Simulation summary

Ti4MoCu3 in P4/mmm; BEEF-vdW; energy of formation: -0.07 eV/atom
Fr4ZnSb2 in R-3m; rVV10; volume: 54.3 Å³/atom
zinc blende cadmium telluride in F-43m, +0.8% uniaxial strain along [110]; hybrid DFT (HSE06); calculated smallest direct gap: 1.474 eV; energy relative to the unstrained cell: 0.289 meV/atom; uniaxial stress, positive in tension: 0.328 GPa; vs measured: unstrained CdTe (F-43m): band gap 1.5 eV (bulk)
Ta2Pd in P4/nmm, at 2 GPa; HSE12s (remark: without LO-TO splitting); top optical phonon: 199 cm-1
Sc4HfZrN4 in C2/m; DFT (r2SCAN); volume: 14.1 Å³/atom
N (nitrogen) in P6_3/mmc, at 1 GPa; rev-vdW-DF2; volume: 18.1 Å³/atom
NbCo4Al in F-43m; DFT-PBEsol (remark: without LO-TO splitting); top optical phonon: 408 cm-1
ScInN2 in R-3m, +1.5% biaxial strain in the (0001) plane, other dimensions held; hybrid DFT (HSE06); calculated band gap: 2.24 eV
Mg3BN3 (magnesium boron nitride) in P4/mmm, +1.6% biaxial strain in the (001) plane; MACE-MPA-0 (machine-learned potential); volume: 11.2 Å³/atom; vs measured: unstrained Mg3BN3 (P63/mmc): volume 12.46 Å³/atom (diffraction)
Li3H3I2ClBr3 in Cm, -0.5% biaxial strain in the (001) plane; DFT-PBEsol; static permittivity: 6.2
Mg2Ga2PN in Imma; BEEF-vdW (remark: doubtful: the cell and its end members may not have kept one structure); energy of mixing from MgGaN and MgGaP in the P4/nmm structure: 99.30 meV/atom
4H-tin(IV) sulfide, +1.5% biaxial strain in the (0001) plane; evGW0@r2SCAN; calculated band gap: 2.27 eV; vs measured: unstrained SnS2 (4-layer polytype, P63mc): band gap 2.22 eV (optical absorption)
Na3ClBr2 in P-3m1; hybrid DFT (HSE06); density: 2.877 g/cm³; mean distance to the nearest neighbour: 2.925 Å; lattice constant a: 4.157 Å; lattice constant c: 10.19 Å; mean distance from the Na site to its 6 nearest neighbours: 2.941 Å
Zn2SiO4 (zinc silicate) in P-3m1; vdW-DF-cx; hole mass (harmonic mean over directions): 1.312 m_e
ReB2-type ruthenium diboride, -1% uniaxial strain along [0001]; DFT (r2SCAN) (remark: without LO-TO splitting); top optical phonon: 721 cm-1
ScGe2TaO8 in I-4m2; PET-OMat-S (machine-learned potential); elastic constant C44: 81.22 GPa; Poisson's ratio (Hill average): 0.315; longitudinal speed of sound in a polycrystal: 7.160 km/s; transverse speed of sound in a polycrystal: 3.720 km/s; elastic Debye temperature: 549.0 K
MgScAgNi in F-43m; DFT (r2SCAN) (remark: without LO-TO splitting); top optical phonon: 270 cm-1
NaAgLiRhH6 in P3m1; r2SCAN+D3(BJ)-ATM; static permittivity: 7.4
BeZn4Se4Te in Cm; DFT-PBEsol; lowest optical phonon at the zone centre (negative if imaginary): 50.32 cm⁻¹
Ga5AlP4As2 in P3m1, -1% uniaxial strain along [11-20]; hybrid DFT (HSE06); lowest optical phonon at the zone centre (negative if imaginary): 45.03 cm⁻¹
V2Nb3N5 in P-6m2, on the lattice of Ta2Nb3N5; hybrid DFT (HSE06); density of states within about 0.2 eV of the Fermi level: 0.043 states/eV per atom
IrRhZnAl in F-43m, -2.4% biaxial strain in the (110) plane; DFT-PBEsol; density of states within about 0.2 eV of the Fermi level: 0.244 states/eV per atom; mean Fermi velocity: 9.181 10⁵ m/s; energy relative to the unstrained cell: 22.25 meV/atom; mean in-plane stress, positive in tension: -11.86 GPa
Co6Zn3Sn2Pb in Immm; TM; density of states within about 0.4 eV of the Fermi level: 0.663 states/eV per atom; spin polarisation near the Fermi level: 3.86 %; largest spin moment on one atom: 0.547 μB
weberite strontium pyroantimonate, -1.6% biaxial strain in the (001) plane; DFT (r2SCAN); lowest optical phonon at the zone centre (negative if imaginary): 55.71 cm⁻¹; mean electronic relative permittivity: 3.653; long-wavelength refractive index (mean over directions): 1.911